When monoclinic Co<sub>3</sub>NiSiGe in Pm (ε<sub>biax</sub> = +1.5% in the (010) plane) is calculated with PBE, the longest center-to-vertex distance in the Si coordination polyhedron is 2.765 Å and the relative change in the (010) interplanar spacing is -1.329 %. We ran PBE on tetragonal B<sub>3</sub>Al<sub>2</sub>Sb<sub>5</sub> in I-4m2 (ε<sub>biax</sub> = +1% in the (001) plane) (remark: doubtful: the gap is so narrow that the bands may be crossed or inverted) and found that its calculated smallest direct gap is 0.070 eV. We ran PBEsol on orthorhombic GeSiO<sub>4</sub> in C222<sub>1</sub> (ε_[001] = +1%, uniaxial) and found that its a-axis length is 7.074 Å, its lattice parameter b is 7.078 Å, its lattice constant c is 7.084 Å, its ρ is 3.085 g/cm^3, its ⟨d<sub>NN</sub>⟩ is 1.649 Å and its smallest first-neighbour distance of oxygen is 1.630 Å. We ran LDA on tetragonal NaCuF<sub>2</sub> in P4/mmm and found that its ⟨v<sub>F</sub>⟩ is 1.941 10⁵ m/s, its G<sub>H</sub> is 20.88 GPa, its Young's modulus E in the Hill approximation is 58.10 GPa, its C11 is 107.3 GPa, its C12 is 92.37 GPa and its C13 is 62.50 GPa. In the lab, Sr2SnO4 (Cmce) shows an optical gap of 4.6 eV (roughly, at an unstated temperature, by optical absorption). We ran HSE06 on Ruddlesden-Popper Sr2SnO4 in I4/mmm and found that its calculated energy gap is 4.5 eV. We ran PBE on rhombohedral CaGa<sub>2</sub>As<sub>2</sub> in R-3m (ε_[11-20] = +2%, uniaxial) and found that its mean atomic volume is 24 A^3/atom. When TlPbI3 in Pm-3m is calculated with MACE-MPA-0+D3(BJ) (machine-learned potential) (remark: without LO-TO splitting), the maximum zone-center phonon frequency (no LO-TO splitting) is 99 cm⁻¹. We ran PBEsol on trigonal BiInGa<sub>2</sub>O<sub>6</sub> in P-3m1 and found that its ρ is 7.453 g/cm^3, its ⟨d<sub>NN</sub>⟩ is 2.012 Å, its a-axis length is 3.428 Å, its lattice constant c is 12.24 Å and its average of the 6 shortest interatomic distances from the Bi site is 2.345 Å. We ran revPBE+D3(BJ) on trigonal Al<sub>3</sub>PAs<sub>2</sub> in P3m1 and found that its minimum optical phonon frequency ω<sub>min</sub> at the Γ point (imaginary modes negative) is 66.50 cm⁻¹. When rhombohedral Nb<sub>5</sub>C<sub>2</sub>N<sub>3</sub> in R-3m (ε<sub>biax</sub> = -1.2% in the (0001) plane) is calculated with PBEsol, the a-axis length is 3.075 Å, the lattice constant c is 38.83 Å, the ρ is 8.312 g/cm^3, the ⟨d<sub>NN</sub>⟩ is 2.179 Å, the smallest first-neighbour distance of carbon is 2.159 Å and the longest center-to-vertex distance in the C coordination polyhedron is 2.163 Å. When monoclinic Au<sub>10</sub>CdSn in C2 is calculated with rev-vdW-DF2 (remark: doubtful: it includes the strain energy of another functional's geometry), the formation energy is -0.1 eV per atom. We ran PBE on NiAs-type IrSn (ε_[1-100] = +3%, uniaxial) and found that its density of states N(E) averaged over approximately E<sub>F</sub> ± 0.2 eV is 0.433 states/eV per atom, its ⟨v<sub>F</sub>⟩ is 7.110 10⁵ m/s, its total energy per atom referenced to zero strain is 5.743 meV per atom and its σ (uniaxial, tension positive) is 3.003 GPa.